DFT results

## Cs2SnGeBr3Cl3 (Pmmm), +1.5% biaxial strain in the (001) plane
DFT (PBEsol) results
a: 5.560 Å
lattice parameter b: 5.718 Å
c: 10.64 Å
mass per unit volume: 3.945 g/cm3
mean nearest-neighbour distance: 2.937 Å
shortest Cl–neighbor distance in the first coordination shell: 2.571 Å

## RuCoNi2Si8 (P4mm), +1% biaxial strain in the (001) plane
DFT (PBE) results
a: 3.874 Å
c: 10.98 Å
mass per unit volume: 5.058 g/cm3
mean nearest-neighbour distance: 2.346 Å
shortest Si–neighbor distance in the first coordination shell: 2.303 Å
longest Si bond length in the first coordination shell: 3.006 Å

## Bi$_{2}$LiKO$_{6}$ (#155), uniaxial [1-100] strain of -2%
DFT (PBEsol) results
a: 5.666 Å
c: 14.36 Å
mass per unit volume: 6.903 g/cm3
mean nearest-neighbour distance: 2.137 Å
shortest Bi–neighbor distance in the first coordination shell: 2.079 Å
longest Bi bond length in the first coordination shell: 2.153 Å

## GeSi3O8 (P321)
DFT (PBEsol) results
a: 5.067 Å
c: 17.62 Å
mass per unit volume: 2.415 g/cm3
mean nearest-neighbour distance: 1.636 Å
shortest O–neighbor distance in the first coordination shell: 1.619 Å

## PtSeTe (#156), at 0.5 gigapascals
PBE+D3(BJ) results
a: 3.919 Å
c: 4.878 Å
mass per unit volume: 10.28 g/cm3
mean nearest-neighbour distance: 2.607 Å
shortest Se–neighbor distance in the first coordination shell: 2.584 Å
longest Se bond length in the first coordination shell: 2.584 Å

## ReMo$_{2}$NbS$_{8}$ (#44)
PBE+D3(BJ) results
a: 3.161 Å
lattice parameter b: 24.18 Å
c: 5.476 Å
mass per unit volume: 5.773 g/cm3
mean nearest-neighbour distance: 2.399 Å
shortest S–neighbor distance in the first coordination shell: 2.388 Å

## Ni$_{3}$CoLa$_{8}$O$_{17}$ (#5)
PBE+U results
a: 11.18 Å
lattice parameter b: 11.01 Å
c: 6.849 Å
angle between the a and c axes of the conventional cell: 113.8 °

## ordered MoS$_{0.5}$Se$_{1.5}$, two-dimensional (2D) nanosheet
DFT (PBEsol) results
a: 3.235 Å
lattice parameter b: 5.599 Å
mean nearest-neighbour distance: 2.452 Å
vertical distance between the top and bottom atoms: 3.376 Å
shortest S–neighbor distance in the first coordination shell: 2.388 Å
longest S bond length in the first coordination shell: 2.395 Å

## L12 Ni$_{3}$Mn
DFT (PBEsol) results
a: 3.505 Å
mass per unit volume: 8.912 g/cm3
mean nearest-neighbour distance: 2.478 Å
measured: a = 3.58 Å (cP4)

## Tl$_{3}$AsSe$_{2}$S (#8)
DFT (PBE) results
a: 7.865 Å
lattice parameter b: 10.08 Å
c: 6.372 Å
mass per unit volume: 6.695 g/cm3
mean nearest-neighbour distance: 2.640 Å
angle between the a and c axes of the conventional cell: 120.4 °

## Fe$_{2}$SrSi$_{9}$ (#15)
DFT (PBE) results
a: 6.146 Å
lattice parameter b: 20.67 Å
c: 6.124 Å
angle between the a and c axes of the conventional cell: 90.60 °

## Cd4HgSSe4 (R3m), at 6 GPa
DFT (PBEsol) results
a: 4.152 Å
c: 50.80 Å
mass per unit volume: 6.558 g/cm3
mean nearest-neighbour distance: 2.530 Å
shortest Se–neighbor distance in the first coordination shell: 2.552 Å
longest Se bond length in the first coordination shell: 2.569 Å

## V$_{2}$TlNdO$_{8}$ (#126)
PBE+U results
a: 5.607 Å
c: 9.711 Å

## PX-phase TiPbO$_{3}$
DFT (PBEsol) results
a: 12.39 Å
c: 3.772 Å
mass per unit volume: 6.954 g/cm3
mean nearest-neighbour distance: 1.916 Å
shortest Pb–neighbor distance in the first coordination shell: 2.239 Å
longest Pb bond length in the first coordination shell: 2.560 Å
measured: a = 12.385, c = 3.82 Å (293 K, diffraction); TiPbO3 (P4mm): density = 7.9 g/cm³ (single crystal)

## ZrTiBa$_{2}$O$_{6}$ (#123), at 3 gigapascals
DFT (PBEsol) results
a: 4.074 Å
c: 8.085 Å
mass per unit volume: 6.309 g/cm3
mean nearest-neighbour distance: 2.162 Å
shortest Zr–neighbor distance in the first coordination shell: 2.037 Å
longest Zr bond length in the first coordination shell: 2.109 Å

## Sn$_{4}$Hf$_{3}$Co$_{2}$ (#8)
DFT (PBE) results
a: 11.66 Å
lattice parameter b: 4.059 Å
c: 15.45 Å
angle between the a and c axes of the conventional cell: 96.80 °